First-principles data

- tetragonal InBAl₂Sb₄ (I4̄, No. 82): HISS calculated lowest direct band-gap energy E_dir 1.381 eV, hole effective mass m_h* harmonically averaged over directions 0.177 mₑ
- cubic V₆Sn₂O (Fm3̄m, No. 225): PBEsol ΔH_f -0.46 eV atom⁻¹
- hexagonal ordered ReSe₁.₅Te₀.₅ (P6̄m2, No. 187): r2SCAN+rVV10 ΔH_f -0.04 eV atom⁻¹
- tetragonal Ti₂Ag (I4/mmm, No. 139): SCAN calculated energy band gap 0.00 eV
- trigonal CsBaSbBr₆ (P312, No. 149): PET-OMAD-S (machine-learned potential) cell volume per atom 45.2 Å3/atom
- tetragonal NiCu₂ (I4/mmm, No. 139): PBEsol min. optical phonon freq. at Γ (imag. as negative) 166.4 1/cm
- tetragonal InB₄P₄Sb (I4̄, No. 82), on the lattice of GaB4P4Sb: r2SCAN nearest-neighbor distance averaged over all atoms 2.038 angstrom, ⟨d⟩ from the In site to its 4 NNs 2.421 angstrom
- KLi2Bi (Pmmn): MACE-MPA-0+D3(BJ) (machine-learned potential) bulk elastic modulus 19 GPa
- hexagonal CoGeN₂ (P6₃/mmc, No. 194): r2SCAN ΔH_f 0.40 eV atom⁻¹
- trigonal KTlS (P3m1, No. 156): PBEsol elastic stiffness c13 12.59 GPa, elastic stiffness c33 27.81 GPa, elastic stiffness c44 9.19 GPa, Poisson's ratio (Voigt–Reuss–Hill average) 0.293, polycrystalline longitudinal sound velocity 2.443 km s⁻¹, transverse wave speed c_T in a polycrystalline solid 1.322 km s⁻¹
- monoclinic ordered Sn₀.₅Ge₀.₅S₂ (P2₁, No. 4): rev-vdW-DF2 m_e* 0.40 mₑ
- tetragonal Ba₄GeP (P4/mmm, No. 123): LDA ΔH_f -0.68 eV atom⁻¹
- IrB (P4/nmm): r2SCAN near-Fermi-level density of states (DOS, window half-width ≈ 0.2 eV) 0.290 states/eV per atom, ⟨v_F⟩ 5.829 10⁵ m/s, ħω_p (directional average) 5.218 eV, intraband plasma energy for polarisation parallel to the basal plane 5.916 eV, c-axis Drude plasma frequency 3.421 eV, bulk resistivity × MFP, directional mean 11.65 10⁻¹⁶ Ω m²
- tetragonal WPt (P4/nmm, No. 129): rSCAN cell volume per atom 15.5 Å3/atom
- Ta3As (Pm-3n): revTPSS cell volume per atom 16.6 Å3/atom; vs experiment: Ta3As (C2/c): volume = 17.00 Å³/atom (diffraction)
- tetragonal IrCu₂Al (I4/mmm, No. 139): MACE-MPA-0 (machine-learned potential) elastic stiffness c11 174.7 GPa, elastic stiffness c12 206.6 GPa, elastic stiffness c13 129.2 GPa, elastic stiffness c33 163.1 GPa, elastic stiffness c44 61.38 GPa